DFT results

According to r²SCAN, LaPdP (space group P6$_{3}$/mmc) has a formation energy of -1.44 eV/atom. According to r²SCAN, Ta4NiGa (space group P4/mcc) has a formation energy of -0.29 eV/atom. At the Ziman's formula (on r2SCAN's electron-phonon coupling, with PBEsol's spin-orbit correction) level, Pt2InBi (space group P-6m2) shows a rise of the phonon-limited resistivity with temperature at 300 K in r2SCAN, with any correction for spin-orbit coupling of 0.343 % per K. At the r2SCAN+rVV10 level, SrMg$_{5}$Bi$_{4}$ (space group P-3m1) shows a shear modulus of 20 GPa and a Young's modulus of 51 GPa. According to r²SCAN, ScMgMo (space group P4/nmm) has a product of λ and the phonons' mean square energy in r2SCAN, with any correction for spin-orbit coupling of 176 meV² and a logarithmic mean energy of the phonons that couple in r2SCAN, with any correction for spin-orbit coupling of 20.3 meV. At the r²SCAN level, Cd5OS4 (space group I-4) shows a bulk modulus of 68 GPa. According to HSE, GeSi$_{2}$O$_{6}$ (space group C2) has a calculated least direct gap of 6.98 eV. At the at 0 K, r2SCAN+rVV10 level, Sr(SH)Br (space group P63mc) shows a largest clamped Pockels coefficient r of 1.94 pm/V, a largest clamped n³r of 10.2 pm/V and a clamped n³r over the permittivity along the field in the best direction of 1.39 pm/V. According to r2SCAN+rVV10, η-MgZn$_{2}$ has a spin polarisation of the current, negative for the minority spin of 0.00 %, a root-mean-square Fermi velocity of 8.70 10⁵ m/s, a lowest plasma frequency of any direction of 5.28 eV, a resistivity times mean free path of 16.3 10⁻¹⁶ Ω m², a resistivity times mean free path, along the best axis of 16.1 10⁻¹⁶ Ω m² and a resistivity times mean free path, along the worst axis of 16.8 10⁻¹⁶ Ω m². At the r²SCAN level, Fe$_{5}$CoGa$_{2}$ (space group P-4m2) shows a mean ε2 of the transitions between bands from 800 to 2500 nm of 19.1, a mean absorption of a small sphere in water from 700 to 1350 nm of 6.8 μm² per μm³ and a mean absorption of a small sphere in water from 400 to 700 nm of 15.9 μm² per μm³. At the r2SCAN, for the best-conducting or the mean polarisation level, HfNiP (space group Pnma) (remark: above a zero of ε1 at 0.79 eV that is too damped to count) shows an energy of the lowest plasmon for the best-conducting or the mean polarisation of 20.69 eV. According to r²SCAN, Fe$_{2}$Al$_{4}$O$_{9}$ (space group P-3c1) (temperature: 300) has a share of the heat-carrying phonons' scattering that is by four-phonon collisions at 300 K by the Boltzmann equation in r2SCAN of 3.7 % and a free path beyond which half of the heat is carried at 300 K by the Boltzmann equation in r2SCAN of 70.3 nm. According to r²SCAN, beta-PbO$_{2}$ (space group P4$_{2}$/mnm) has a formation energy of -0.96 eV/atom. Experiment gives PbO2 (P42/mnm) a formation enthalpy of -277 kJ/mol (rutile, 298 K). According to r2SCANh, SrZn$_{2}$O$_{3}$ (space group Cmc2$_{1}$) has a static dielectric constant of 9.3. According to r²SCAN, Ca$_{2}$YbO$_{3}$ (space group P-3m1) has a density of 6.06 g/cm³, an energy above competing phases of 8 meV/atom and a cohesive energy of 5.65 eV/atom. According to ensemble Monte Carlo (on r2SCAN's valleys corrected by HSE06, with an input set by hand), ZnAlAsS (space group I2$_{1}$2$_{1}$2$_{1}$) (bands: hse06, direction: fastest, kelvin: 300, field: 100, length: 50, height: 0.4) (remark: with an input chosen by hand) has a maximum drift velocity of electrons of 1.45 10⁷ cm/s, a field at which electrons reach 90% of their maximum velocity of 51 kV/cm, a field at the electrons' peak velocity of 72 kV/cm, a fall of the electrons' velocity between the field of its maximum and twice that field of 22 %, a drift velocity of electrons at 100 kV/cm of 1.34 10⁷ cm/s and a mean energy of electrons at 100 kV/cm of 0.334 eV. According to r²SCAN, chalcopyrite CuInS2 (space group I-42d) (temperature: 300) has a lattice thermal conductivity in its best direction at 300 K by the Boltzmann equation in r2SCAN of 9.65 W/(m K), a mean lattice thermal conductivity with one isotope of each element at 300 K by the Boltzmann equation in r2SCAN of 9.23 W/(m K), a share of the heat-carrying phonons' scattering that is by four-phonon collisions at 300 K by the Boltzmann equation in r2SCAN of 21.6 %, a free path beyond which half of the heat is carried at 300 K by the Boltzmann equation in r2SCAN of 231.5 nm, a lattice thermal conductivity along a at 300 K by the Boltzmann equation in r2SCAN of 8.97 W/(m K) and a lattice thermal conductivity along b at 300 K by the Boltzmann equation in r2SCAN of 8.97 W/(m K). As measured, CuInS2 (I-42d) has a thermal conductivity of 0.037 W/(cm K) (chalcopyrite). At the r²SCAN level, the (01-18) facet of Zr$_{2}$Nb$_{2}$C$_{3}$N (space group R-3m) shows a surface energy of 1.58 J/m2. At the r²SCAN level, BaNi5Ge3 (space group Cmcm) shows a bulk modulus of 122 GPa. According to r²SCAN, Cd$_{2}$SbBr (space group I-42d) has a volume of 35.0 Å³/atom. According to G0W0@r2SCAN, Heusler Rh2CuSn (space group Fm-3m) has a lifetime of electrons at 2 eV by G0W0 of 7.2 fs, an inelastic mean free path of electrons at 2 eV by G0W0 of 7.7 nm, an inelastic mean free path of electrons at 5 eV by G0W0 of 1.6 nm, a lifetime of holes at 2 eV by G0W0 of 3.7 fs and an inelastic mean free path of holes at 2 eV by G0W0 of 0.6 nm. At the r²SCAN level, Ca$_{3}$Ac$_{2}$Sn$_{4}$ (space group P2$_{1}$/c) shows a volume of 32.8 Å³/atom. At the QSGW with the vertex level, FeSi-type RuGe shows a band gap by QSGW with the vertex of 0.23 eV and a least direct gap by QSGW with the vertex of 0.34 eV. As measured, it has a band gap of 0.15 eV (B20 cubic, ceramic, electrical resistivity). According to r²SCAN, Hf$_{6}$Sn$_{2}$O (space group P4/mnc) has a shear modulus of 41 GPa and a Young's modulus of 113 GPa.